Ca4ZrN4 (P-1) by DD-r2SCANH with spin-orbit coupling => computed bandgap energy 2.68 eV
Ba4Nb2O9 (P-62m), (10-10)-oriented surface by r²SCAN => specific surface energy 0.94 J m⁻²
Al3IrSc3Si2 (P-62m), (21-30)-oriented surface by r²SCAN => specific surface energy 1.63 J m⁻²
CGGG garnet by r2SCANh, of the electrons alone, at long wavelengths => birefringence δ 0.000, optical refractive index 1.834; vs measured: refractive index = 1.814 (powder, at 589 nm, grain immersion)
AgCr2Se4 (Fd-3m) by Meep, on r2SCAN => extinction ratio of the wire grid at 365 nm 23.7 dB, wire-grid transmission for the passed polarisation at 365 nm 67 %
InO6Y3 (R-3) by r²SCAN => lattice thermal conductivity along the most conductive direction at 300 K (BTE, r2SCAN) 12.56 W/(m K)
La4O9Sb2 (P1) by r2SCANh => volume 20.0 Å³/atom
CrCsN2 (Fd-3m) by r2SCAN, from the Fermi surface => mean plasma frequency 3.02 eV